Task: estimate the PET-OMat-S (machine-learned potential) result for Cd5ZnS2Se4 (space group P3m1).
Answer: lowest optical phonon at the zone centre (negative if imaginary) 23.95 cm⁻¹

Q: What does PBEsol give for Ba2In2O5 (space group I4/mmm)?
A: The volume is 16.8 Å³/atom.
As measured, Ba2In2O5 (Ima2) has a volume of 16.97 Å³/atom (diffraction).

Q: What does PBE give for double perovskite Cs2NaInF6?
A: The computed band gap is 5.38 eV.

Q: What does WC give for NiCdTi2O6 (space group R3) (remark: doubtful)?
A: The hole mass (harmonic mean over directions) is 4.250 m_e.

Task: estimate the PET-MAD-S 1.6 (machine-learned potential) result for trigonal Te.
Answer: elastic constant C44 22.63 GPa, Poisson's ratio (Hill average) 0.303, longitudinal speed of sound in a polycrystal 2.214 km/s, transverse speed of sound in a polycrystal 1.178 km/s and elastic Debye temperature 118.1 K
Experimentally, it has a C44 of 32.7 GPa (trigonal, single crystal, 298 K), a Poisson's ratio of 0.33 (hexagonal), a longitudinal speed of sound of 2610 m/s (hexagonal, 293 K), a transverse speed of sound of 1.41 km/s (polycrystal, 98% dense, ultrasonic pulse-echo) and a Debye temperature of 153 K (trigonal).

Task: estimate the PBEsol result for YSc2Al3N6 (space group Cm).
Answer: mean electron effective mass 0.34 m_e

Task: estimate the PET-OMat-S (machine-learned potential) result for TaRuAgCo (space group Pmmm).
Answer: volume 14.6 Å³/atom

Task: estimate the MACE-MPA-0 (machine-learned potential) result for YBa2NbO6 (space group P4/mmm).
Answer: volume 15.9 Å³/atom
When YBa2NbO6 (Fm-3m) is measured, the volume is 14.99 Å³/atom (diffraction).

Task: estimate the PBE result for alpha-Na2MgPb.
Answer: formation energy -0.15 eV/atom

Task: estimate the PBE result for SnSiO4 (space group P2).
Answer: mean electron effective mass 0.47 m_e

Q: What does MACE-MPA-0 (machine-learned potential) give for Ta2Si3C5 (space group R3m)?
A: The lowest optical phonon at the zone centre (negative if imaginary) is 10.28 cm⁻¹.

Task: estimate the PBEsol result for In2GaNAs2 (space group Imm2) (remark: doubtful: it includes the strain energy of another functional's geometry).
Answer: formation energy -0.04 eV/atom

Task: estimate the PBE result for InScO3 (space group P63/mmc) (remark: without LO-TO splitting).
Answer: highest zone-center phonon frequency 612 cm-1

Q: What does PBEsol give for Pb2HfTiO6 (space group P4mm) (uniaxial [001] strain of +0.5%)?
A: The lattice constant a is 5.623 Å, the lattice constant c is 4.209 Å, the density is 9.192 g/cm³, the mean distance to the nearest neighbour is 2.043 Å, the shortest distance from Hf to its first shell of neighbours is 1.988 Å and the longest distance from Hf to its first shell of neighbours is 2.221 Å.

Q: What does LAK give for Hf2W3N5 (space group R-3m)?
A: The density of states within about 0.2 eV of the Fermi level is 0.460 states/eV per atom.

Task: estimate the PBEsol result for LiCrO2 (space group C2/m).
Answer: net magnetic moment 0.00 μB/atom

Q: What does PBE give for RuPb2TaO6 (space group Fm-3m) (-3% isotropic strain within the (111) plane)?
A: The volume is 12.8 Å³/atom.

Task: estimate the PBE+U result for ScFe7O12 (space group Cm).
Answer: lattice constant a 10.47 Å, lattice constant b 7.397 Å, lattice constant c 7.554 Å and β of the conventional cell 133.0 °

Q: What does MACE-MPA-0 (machine-learned potential) give for ZnNb2Se6 (space group P42/mnm)?
A: The volume is 23.8 Å³/atom.

Task: estimate the TPSS result for Mg2CuO2Cl2 (space group I4/mmm) (remark: doubtful: it includes the strain energy of another functional's geometry).
Answer: formation energy -1.46 eV/atom

Task: estimate the HSE06@PBE result for CsInCl2 (space group Cmcm).
Answer: computed band gap 2.67 eV

Q: What does PBE0 give for CuSe2O5 (space group C2/c) (remark: not the ground state)?
A: The largest spin moment on one atom is 0.733 μB.
Measurements on CuSe2O5 (C2/c) find an ordered moment of 0.52 μB (for Cu, at 6 K, by neutron diffraction, on a single crystal).

Task: estimate the r2SCAN result for Na2Co2SO6 (space group P-1).
Answer: largest spin moment on one atom 2.610 μB

Q: What does vdW-DF-cx give for MgGeN2 (space group R3m) (remark: without LO-TO splitting)?
A: The highest zone-center phonon frequency is 782 cm-1.